| formula | symmetry | case | functional | result | experimental value |
|---|---|---|---|---|---|
| tetragonal TiZrSb | I4mm | - | HSE06 | formation energy -0.54 eV/atom | - |
| Nb2CuCS2 | P3m1 | - | r2SCAN | lattice constant a 3.361 Å; lattice constant c 9.004 Å; density 6.135 g/cm³; mean distance to the nearest neighbour 2.229 Å; shortest distance from Cu to its first shell of neighbours 2.182 Å; longest distance from Cu to its first shell of neighbours 2.306 Å | - |
| MgTiF6 | Fm-3m | - | SCAN | volume 14.0 Å³/atom | - |
| monoclinic NaCdI3 | C2/m | cell parameters taken from AgCdI3 | rVV10 | calculated smallest direct gap 1.810 eV | - |
| Ta5Mo | P-3m1 | - | HSE06 | elastic constant C33 300.2 GPa; elastic constant C44 82.82 GPa; Poisson's ratio (Hill average) 0.350; longitudinal speed of sound in a polycrystal 4.431 km/s; transverse speed of sound in a polycrystal 2.131 km/s; elastic Debye temperature 274.2 K | - |
| rhombohedral Hg5SSeTe3 | R3m | +1% uniaxial deformation along [0001] | HSE12 | calculated band gap 0.00 eV | - |
| tetragonal ScAg2In4 | P4/mmm | - | OFR2 | calculated band gap 0.00 eV | - |
| tetragonal MgGe2S2Se | I4/mmm | - | PET-OMAD-S (machine-learned potential) | lowest optical phonon at the zone centre (negative if imaginary) -86.74 cm⁻¹ | - |
| hexagonal TiNbAlC | P-6m2 | - | HSE06 | calculated band gap 0.00 eV | - |
| ErAu5 | F-43m | - | PBEsol | formation energy -0.45 eV/atom | - |
| Pb5STe4 | C2/m | - | r2SCAN | lowest optical phonon at the zone centre (negative if imaginary) -25.67 cm⁻¹ | - |
| PGaSO6 | P312 | - | LDA | hole mass (harmonic mean over directions) 0.503 m_e | - |
| triclinic BiSb3Nb4O16 | P1 | - | r2SCAN | formation energy -2.27 eV/atom | - |
| tetragonal Hf2GaSb3 | P-4m2 | - | WC | calculated band gap 0.00 eV | - |
| Cu2ZnSnSe4 | I-42m | +2% biaxial strain in the (110) plane | r2SCAN | volume 23.7 Å³/atom | unstrained Cu2ZnSnSe4 (I-42m): volume = 22.93 Å³/atom (diffraction) |
| La2AgSi | Pmmm | - | r2SCAN+SOC | formation energy -0.46 eV/atom | - |